[PBEsol] In2AlAs3 (space group #119), -1% uniaxial strain along [110] (remark: without LO-TO splitting): highest zone-center phonon = 344 cm-1
[PBE+D3(BJ)] CsPbBr3 (space group I4/mcm) (remark: doubtful: it includes the strain energy of another functional's geometry): energy relative to the Pnma structure = 14.98 meV/atom
[PBEsol] ZnSiP2 (space group R3m): density = 3.411 g/cm³, mean distance to the nearest neighbour = 2.246 Å, lattice constant a = 3.774 Å, lattice constant c = 18.40 Å, mean distance from the P site to its first shell of neighbours = 2.334 Å [experimental value: ZnSiP2 (I-42d): density = 3.39 g/cm³ (X-ray)]
[r2SCAN] AgGaTe2 (space group #160): calculated band gap = 0.0 eV [experimental value: AgGaTe2 (I-42d): band gap = 1.32 eV]
[PET-OMat-S (machine-learned potential)] W3MoGe2Si6 (space group #12): lowest optical phonon at the zone centre (negative if imaginary) = 99.45 cm⁻¹
[LDA] TaS2, sheet: work function = 6.1 eV
[rev-vdW-DF2] WS3 (space group #113): lattice constant a = 11.48 Å, lattice constant c = 3.754 Å, density = 3.756 g/cm³, mean distance to the nearest neighbour = 2.178 Å, shortest distance from S to its first shell of neighbours = 2.133 Å, longest distance from S to its first shell of neighbours = 2.314 Å
[PBE] AsGa2AlN4 (space group #111): density of states within about 0.2 eV of the Fermi level = 0.114 states/eV per atom
[PBEsol] ordered SnSe0.5Te0.5 (space group #123): density = 6.391 g/cm³, mean distance to the nearest neighbour = 3.066 Å, lattice constant a = 4.336 Å, lattice constant c = 6.135 Å, mean distance from the Sn site to its 6 nearest neighbours = 3.067 Å
[PBE] K6IrCrF12 (space group #166), at 4 GPa: volume = 16 Å³/atom
[r2SCAN] Sn5C3 (space group #215): lowest optical phonon at the zone centre (negative if imaginary) = 75.73 cm⁻¹
[SevenNet-0 (machine-learned potential)] HfSiO4 (space group #187): volume = 23 Å³/atom [experimental value: HfSiO4 (I41/amd): volume = 10.73 Å³/atom (diffraction)]
[optB88-vdW] CoNi2 (space group #225) (remark: doubtful: it includes the strain energy of another functional's geometry): formation energy = 0.6 eV/atom
[LDA] Cd2AsI (space group #166): formation energy = -0.3 eV/atom
[r2SCAN+rVV10] Lu2GaAlO6 (space group #8): calculated band gap = 3.8 eV
[PET-OMAD-S (machine-learned potential)] Al2PSb (space group R3m), -1% biaxial strain in the (10-10) plane (remark: without LO-TO splitting): highest zone-center phonon = 419 cm-1